Calculated properties

* BiO2 (bismuth tetroxide) [C2/c, #15]: r²SCAN+D3 volume 14.0 Å3/atom [experimental value: volume = 13.98 Å³/atom (diffraction)]
* Zr2GdB6 [P6/mmm, #191]: r2SCAN meta-GGA volume 10.9 Å3/atom
* CuAlTe2 [I-42d]: HSEsol calculated E_g 2.24 eV [experimental value: band gap = 2.18 eV (single crystal, 80 K, absorption edge from transmission and reflection)]
* NaOH·H2O [Pmm2]: r²SCAN+rVV10 formation energy from the elements -1.24 eV per atom [experimental value: NaOH(H2O) (Pbca): formation enthalpy = -732.7 kJ/mol (298 K)]